Calculations on SnGe (P63mc) with TPSS yield a volume of 29 Å3/atom.
With GGA-PBEsol, we obtain for PdIr4Nb5 (P4/mmm, No. 123) (+2% uniaxial strain parallel to [001]) a volume of 16 Å3/atom.
Calculations on Ti5P6 (Cmmm, No. 65) with GGA-PBEsol yield a volume of 15 Å3/atom.
Calculations on HgZn3Se4 (Cm, No. 8) with r²SCAN yield a volume of 24 Å3/atom.
Calculations on scandium oxide (Pbca, No. 61) (+1.2% equibiaxial strain in (100)) with r²SCAN yield a volume of 12 Å3/atom. In experiments on unstrained Sc2O3 (Ia-3), the volume is 11.96 Å³/atom (diffraction).
With r2SCAN+rVV10, we obtain for TiNb3N3 (Immm, No. 71) a volume of 12 Å3/atom.
Calculations on SnBi2SrO6 (R3, No. 146) (-1.6% equibiaxial strain in (10-10)) with GGA-PBEsol yield a volume of 15 Å3/atom.
Calculations on HfSb (P2_13, No. 198) with rev-vdW-DF2 yield a volume of 22 Å3/atom.